{"formula": "alpha-iron", "xc": "LDA", "C12 [GPa]": 199.5, "C44 [GPa]": 155.8, "maximum site-projected spin moment [μB]": 1.977, "VRH Poisson's ratio": 0.297, "longitudinal wave velocity of the polycrystalline aggregate [km s⁻¹]": 6.802, "polycrystalline transverse sound velocity [km s⁻¹]": 3.657, "experiment": "C12 = 134.7 GPa (α, single crystal), C44 = 116 GPa (α (ferrite), single crystal), ordered moment = 2.2 μB (for Fe, neutron scattering), Poisson's ratio = 0.293 (bcc), longitudinal speed of sound = 5960 m/s, transverse speed of sound = 3.23 km/s (293 K, isotropic solid)"}